Computed values

Calculations on holes in Cs2KRhF6 (space group Fm-3m) with HSE06 + spin-orbit coupling (remark: The holes are so heavy that they may hop rather than move in bands, which the calculation assumes) yield a thermoelectric power (TEP) at 900 K with doping of 1e+18 per cubic centimetre of 890 μV/K, a thermoelectric power (TEP) at 900 K with doping of 1e+19 per cubic centimetre of 692 μV/K, a thermoelectric power (TEP) at 900 K with doping of 1e+20 per cubic centimetre of 494 μV/K and a thermoelectric power (TEP) at 900 K with doping of 1e+21 per cubic centimetre of 298 μV/K.

Calculations on electrons as charge carriers in RbMgBO3 (space group P2_13) with HSE06 + spin-orbit coupling yield a thermoelectric power (TEP) at 300 K with doping of 1e+18 per cubic centimetre of -405 μV/K, a thermoelectric power (TEP) at 300 K with doping of 1e+19 per cubic centimetre of -214 μV/K and a thermoelectric power (TEP) at 300 K with doping of 1e+20 per cubic centimetre of -68 μV/K.

With r²SCAN, we obtain for Cu2ZnSiTe2Se2 (space group Fmm2) (at a temperature of 600 K) a median mean free path of heat-carrying phonons of 52 nm, a median phonon group velocity (heat-carrying modes) of 2.1 km/s and a κ-weighted median phonon relaxation time of 20 ps.

Calculations on Y3SbO7 (space group Cmcm) with r²SCAN (remark: without LO-TO splitting) yield a highest phonon wavenumber at q = 0 (without LO–TO splitting) of 797 cm^-1.

Calculations on electrons as charge carriers in cristobalite-type boron phosphate (space group I-4) with r2SCAN + spin-orbit coupling yield a thermoelectric power (TEP) at 900 K with doping of 1e+18 per cubic centimetre of -562 μV/K, a thermoelectric power (TEP) at 900 K with doping of 1e+19 per cubic centimetre of -365 μV/K and a thermoelectric power (TEP) at 900 K with doping of 1e+20 per cubic centimetre of -179 μV/K.

Calculations on p-type carriers in chromyl fluoride (space group P2_1/c) with HSE06 + spin-orbit coupling (remark: The holes are so heavy that they may hop rather than move in bands, which the calculation assumes) yield a (S²σ/τ)_max at T = 300 K of 6.7 ×10¹⁰ W/(m K² s), a (S²σ/τ)_max at T = 600 K of 6.1 ×10¹⁰ W/(m K² s) and a (S²σ/τ)_max at T = 900 K of 5.4 ×10¹⁰ W/(m K² s).

Calculations on cotunnite-type CaH2 (space group Pnma) with r²SCAN yield a calcium phonon band centre of 190 cm^-1 and a hydrogen phonon band centre of 876 cm^-1.

With r2SCAN+U, we obtain for M-type hexaferrite BaFe12O19 (remark: has imaginary modes; without LO-TO splitting) a highest phonon wavenumber at q = 0 (without LO–TO splitting) of 717 cm^-1. Experimentally, BaFe12O19 (M-type hexaferrite (magnetoplumbite), P63/mmc) has a highest zone-centre phonon of 720 cm⁻¹ (film, Raman scattering).

With r2SCAN + spin-orbit coupling, we obtain for ordered Mg2Sn0.5Ge0.5 (space group R-3m) (remark: The undoped crystal's own electrons and holes change the coefficient by 10 μV/K or more up to 10¹⁹ per cm³ at 300 K, up to 10¹⁹ at 600 K and up to 10²⁰ at 900 K, and the second set's often at heavier doping and lower temperature too. Those values, of which some even have their sign reversed, hang on the gap, and on giving electrons and holes the same relaxation time. r2SCAN usually makes a gap too narrow. HSE06 gives these bands a gap of 0.13 eV) an intrinsic thermopower at 300 K with a scattering rate proportional to the density of states of 57 μV/K, an intrinsic thermopower at 600 K with a scattering rate proportional to the density of states of 4 μV/K and an intrinsic thermopower at 900 K with a scattering rate proportional to the density of states of -16 μV/K.

With r2SCAN+U, we obtain for zinc nickel oxide (ZnNi4O5) (space group Immm) (at a temperature of 300 K) a lattice thermal conductivity κ_L in the a direction of 25 W m⁻¹ K⁻¹, a b-direction phonon thermal conductivity k_ph of 24 W m⁻¹ K⁻¹ and a c-axis lattice thermal conductivity of 21 W m⁻¹ K⁻¹.

With r2SCAN + spin-orbit coupling, we obtain for holes in AgAu3S2 (space group R-3m) a thermoelectric power (TEP) at 300 K with doping of 1e+18 per cubic centimetre of 444 μV/K, a thermoelectric power (TEP) at 300 K with doping of 1e+19 per cubic centimetre of 264 μV/K, a thermoelectric power (TEP) at 300 K with doping of 1e+20 per cubic centimetre of 153 μV/K and a thermoelectric power (TEP) at 300 K with doping of 1e+21 per cubic centimetre of 103 μV/K.

With r2SCAN+U and HSE06, we obtain for Fe6OF11 (space group Cm) a static ε_r of 7.5.